InPS₄ (P1̄) by r2SCAN+rVV10 -> computed minimum vertical gap between the valence and conduction bands 2.33 eV [experiment: InPS4 (I-4): band gap 3.44 eV]
Na₆InCl₈ (Fm3̄m) by HSE06 hybrid DFT -> computed minimum vertical gap between the valence and conduction bands 1.18 eV